C52H32N6 (P-1): calculated and measured properties

### Volume
| source | value | notes |
|---|---|---|
| lab | 10.63 Å³/atom | 295 K, diffraction |
| rVV10 | 10.11 Å³/atom | calculated |
| SevenNet-0+D3(BJ) (machine-learned potential) | 10.09 Å³/atom | calculated |
| HSE06+D3 | 10.32 Å³/atom | calculated |